Simulation summary

Crystal	Symmetry	System	Functional	Remark	Result	observed
Nb6C5N	No. 162	neutral antisite N on the C sublattice (site 3 of 3), pure-element reservoirs, 36-atom supercell	PET-OMat-S (machine-learned potential)	-	defect formation enthalpy ΔH_f -1.35 eV	-
AgGa2AsSe2	No. 119	-	r2SCAN+D4	-	hole conductivity effective mass (directional harmonic mean) 0.151 m_0	-
MoPO5	P4/n	-	DFT (PBEsol)	-	maximum site-projected spin moment 0.816 μ_B	-
BaPbTi2O6	Amm2	neutral O vacancy (site 4 of 4), 30-atom cell	DFT (PBEsol)	-	maximum host-atom displacement Δr_max 0.493 Å	-
HfSeTe	-	neutral Se monovacancy (site 2 of 3) in a sheet, 27 atoms per supercell	DFT (r2SCAN)	-	separation of the outermost nuclei along the surface normal 3.826 Å; mean radial shift ⟨Δr⟩ of the defect's first neighbours (negative if inward) 0.363 Å; maximum host-atom displacement Δr_max 0.376 Å	-
CoPt2Al4	R-3m	(0001) surface, 13.5 Å film	PET-MAD-S 1.6 (machine-learned potential)	-	surface energy γ 1.53 J m⁻²	-
Ba2Sr3Pd	No. 71	(100) surface, thickness t = 11.0 Å	hybrid DFT (HSE06)	doubtful: it includes the strain energy of another functional's geometry	surface energy γ 0.43 J m⁻²	-
IrCuO4	No. 109	neutral antisite Cu on the Ir sublattice, pure-element reservoirs, 24-atom supercell	MACE-MPA-0 (machine-learned potential)	-	defect formation enthalpy ΔH_f 2.40 eV	-
Ga5As3Te3	No. 25	neutral Te monovacancy (3-fold site), pure-element reservoirs, 66-atom supercell	DFT (r2SCAN)	-	defect formation enthalpy ΔH_f 2.51 eV	-
KTl2Br3	No. 71	(010) surface, thickness t = 16.4 Å	DFT (PBEsol)	-	E_vac − E_VBM 5.34 eV	-
Y5InGa2	No. 69	substitutional Hg impurity at the In site, 1 out of 4	DFT (PBEsol)	-	substitution energy E_sub 0.06 eV	-
TaWIr6	No. 187	neutral H in an interstitial position, pure-element reservoirs, 24-atom supercell	r2SCAN+SOC	doubtful: it includes the strain energy of another functional's geometry	defect formation enthalpy ΔH_f 0.98 eV	-
RhPd5	P4/mmm	(101) surface, 5.3 Å film	AM05	-	vacuum work function 4.92 eV	-
KLi2Sb	No. 59	(100) surface, thickness t = 14.2 Å	DFT (PBEsol)	-	computed minimum direct energy gap 1.201 eV	-
La5Ag2Zn	No. 140	neutral La monovacancy (14-fold site), 32 atoms per supercell	DFT (PBEsol)	-	DOS near E_F (about ±0.4 eV) 1.158 states/eV per atom	-
InTe	No. 12	substitutional Pb impurity at the In site (site 2 of 3), 1 out of 18	PBEsol+D3(BJ)	doubtful: it includes the strain energy of another functional's geometry	substitution energy E_sub 0.68 eV	-
Mo2AsP	P-6m2	Mn substituting for Mo, 1 in 18	DFT (PBEsol)	-	substitution energy E_sub 0.67 eV	-
rhombohedral As2Te3	-	substitutional Bi impurity at the Te site (6-fold site), 1 out of 21	r2SCAN+D3(BJ)	-	lattice constant a 4.046 Å; lattice parameter c 29.46 Å; mean distance between the dopant and its 6 nearest neighbours 2.940 Å; per-atom volume change ΔV/V_0 -1.000 %	-
δ-LiAlO2	-	(110) surface, thickness t = 8.2 Å	hybrid DFT (HSE06)	-	computed E_gap 5.32 eV	-
inverse perovskite Ba3PbO	-	-	SevenNet-0 (machine-learned potential)	-	cell volume per atom 34.3 Å³/atom	volume = 32.54 Å³/atom (diffraction)
Sc3InBi2O4	No. 38	-	hybrid DFT (HSE06)	-	E_form -2.25 eV atom⁻¹	-
V2Mo2Ge3Si5	Amm2	-	MS-B86bl	-	DOS near E_F (about ±0.4 eV) 0.353 states/eV per atom	-
Ga4AlAs3Sb2	R3m	(11-20) surface, 8.3 Å film	DFT (PBEsol)	-	surface energy γ 0.57 J m⁻²	-
Ga6AlP3As4	No. 8	substitutional Ti impurity at the Ga site (site 3 of 6), 1 out of 18	hybrid DFT (HSE06)	doubtful: it includes the strain energy of another functional's geometry	substitution energy E_sub 0.46 eV	-
Rb2ZrCl4Br2	No. 12	-	HSEsol	doubtful	m_e* 2.10 m_0	-
Tl2PdClBr3	No. 38	(010) surface, thickness t = 20.2 Å	mBEEF	-	E_vac − E_VBM 5.65 eV	-
BiAl3O6	C2	-	DFT-LDA	-	m_e* 0.67 m_0	-
RhZn7	Fm-3m	Ir substituting for Rh, 1 in 4	DFT-LDA	-	substitution energy E_sub 0.54 eV	-
CaMg6La	No. 187	substitutional Ag impurity at the Mg site (site 1 of 2), 1 out of 36	EV93	doubtful: the cells may differ in a second way, such as a distortion that only some of them made, so their differences needn't come from the stated change	DOS near E_F (about ±0.4 eV) 0.677 states/eV per atom	-
SrMg4AgZn2	No. 166	neutral interstitial Mg, 32 atoms per supercell	DFT (PBEsol)	-	DOS near E_F (about ±0.4 eV) 0.427 states/eV per atom	-
RuPtP	No. 216	(110) surface, thickness t = 7.8 Å	hybrid DFT (HSE06)	doubtful: it includes the strain energy of another functional's geometry	surface energy γ 1.84 J m⁻²	-
oP10-FeB4	-	substitutional Cr impurity at the Fe site, 1 out of 8	hybrid DFT (HSE06)	-	DOS near E_F (about ±0.4 eV) 0.104 states/eV per atom	-